Calculated properties

With GGA-PBEsol, we obtain for CsCl-type LiAg (space group Pm-3m) a volume of 15.2 Å3/atom. In experiments on LiAg (Pm-3m), the volume is 15.90 Å³/atom (diffraction). Calculations on tetragonal ordered Si2.5Ge1.5C (space group No. 119) with GGA-PBEsol yield a volume of 16.1 Å3/atom. With GGA-PBEsol, we obtain for monoclinic AlInGa4As6 (space group No. 8) a volume of 23.5 Å3/atom. Calculations on orthorhombic TiPdSi2 (space group No. 31) with GGA-PBE yield a volume of 14.6 Å3/atom. With PET-OMat-S (machine-learned potential), we obtain for trigonal Nb2CN (space group No. 156) a volume of 14.0 Å3/atom. With r²SCAN, we obtain for tetragonal strontium hafnate (space group No. 140) a volume of 13.6 Å3/atom. With GGA-PBE, we obtain for stannite copper zinc germanium sulfide a volume of 19.3 Å3/atom. With SevenNet-l3i5 (machine-learned potential), we obtain for body-centered cubic tungsten a volume of 16.2 Å3/atom. In the lab, W (Im-3m) shows a volume of 15.85 Å³/atom (298 K, diffraction). Calculations on NaAg3F4 (space group Pm-3m) with GGA-PBEsol yield a volume of 14.4 Å3/atom. With PET-OMat-S (machine-learned potential), we obtain for rhombohedral ordered Ge0.25Si0.75 (space group No. 160) a volume of 21.1 Å3/atom. With EAM (force field), we obtain for hexagonal MgAu2Al (space group No. 194) a volume of 19.3 Å3/atom. With r2SCAN+D3(BJ), we obtain for orthorhombic LaSO (space group No. 64) a volume of 19.3 Å3/atom. In experiments on it, the volume is 19.43 Å³/atom (diffraction). With PET-OMat-S (machine-learned potential), we obtain for hexagonal Mg2PtSi (space group No. 194) a volume of 17.2 Å3/atom. When it is measured, the volume is 16.73 Å³/atom (diffraction). Calculations on cubic ordered PbTe0.25S0.75 (space group No. 221) with GGA-PBEsol yield a volume of 27.9 Å3/atom. Calculations on zinc-blende InAs (space group F-43m) with r2SCAN+D3(BJ) yield a volume of 28.1 Å3/atom. As measured, it has a volume of 27.79 Å³/atom (diffraction). Calculations on trigonal SnZn3O4 (space group No. 156) with MACE-MPA-0 (machine-learned potential) yield a volume of 13.8 Å3/atom. With GGA-PBEsol, we obtain for monoclinic Hg4Zn2S3Te3 (space group No. 6) a volume of 27.5 Å3/atom. With r²SCAN, we obtain for orthorhombic MgSnGeO5 (space group No. 38) a volume of 11.8 Å3/atom. Calculations on monoclinic Sc5InN6 (space group No. 12) with GGA-PBE yield a volume of 11.8 Å3/atom. With PET-OMat-S (machine-learned potential), we obtain for Ca3SiGe5 (space group R3) a volume of 23.3 Å3/atom. Calculations on Be2Zn4Te3Se3 (space group Cm) with PET-OMat-S (machine-learned potential) yield a volume of 24.3 Å3/atom. With r2SCAN+rVV10, we obtain for A15 niobium-tin (space group No. 223) a volume of 18.8 Å3/atom. In experiments on it, the volume is 18.64 Å³/atom (diffraction). Calculations on zinc-blende SiGe (space group F-43m) with GFN1-xTB (tight binding) yield a volume of 23.1 Å3/atom. With r²SCAN, we obtain for orthorhombic Ti2MoCo2Si3 (space group No. 63) a volume of 13.1 Å3/atom. Calculations on monoclinic Mg8ZnCdO10 (space group No. 10) with GGA-PBE yield a volume of 10.1 Å3/atom. Calculations on ScTaO4 (space group Cmc21) with r²SCAN yield a volume of 12.7 Å3/atom. Calculations on monoclinic ordered In0.5Ga0.5P (space group No. 8) with GGA-PBE yield a volume of 23.5 Å3/atom. Calculations on Na2Li (space group P-3m1) with GGA-PBEsol yield a volume of 30.9 Å3/atom. With PET-MAD-S 1.6 (machine-learned potential), we obtain for Si5C3 (space group Cm) a volume of 12.5 Å3/atom. With MACE-MPA-0 (machine-learned potential), we obtain for rhombohedral InBAs2 (space group No. 160) a volume of 21.8 Å3/atom. Calculations on trigonal ordered Sn0.25Si0.75 (space group No. 156) with PET-OMat-S (machine-learned potential) yield a volume of 24.0 Å3/atom. With PET-MAD-S 1.6 (machine-learned potential), we obtain for WS3 (space group Pm-3m) a volume of 25.3 Å3/atom.